First-principles data

At the r²SCAN level, orthorhombic Cs2AuBi (Cmcm, #63) (+3% biaxial strain in the (100) plane) shows a volume of 47 Å³ per atom. At the SCAN level, monoclinic Mg2SnZnO4 (P2/m, #10) (at 4 GPa) shows a volume of 11 Å³ per atom. At the MACE-MPA-0 (machine-learned potential) level, monoclinic RuPd5 (C2/m, #12) shows a volume of 15 Å³ per atom. At the HSE06+D3 level, monoclinic C5H4F2OS2 (C2/c, #15) shows a volume of 13 Å³ per atom. In the lab, CO2 (Pa-3) shows a volume of 14.82 Å³/atom (150 K, diffraction). At the SCAN+rVV10 level, carbon dioxide phase III shows a volume of 13 Å³ per atom. At the r²SCAN level, tetragonal Ti2MnIr2PdAl2 (P-4m2, #115) shows a volume of 14 Å³ per atom. According to PBEsol+D3(BJ), triclinic Hg3GeO4 (P1, #1) has a volume of 16 Å³ per atom. According to LDA, tetragonal NpNi2Ge2 (I4/mmm, #139) (remark: not the ground state) has a volume of 15 Å³ per atom.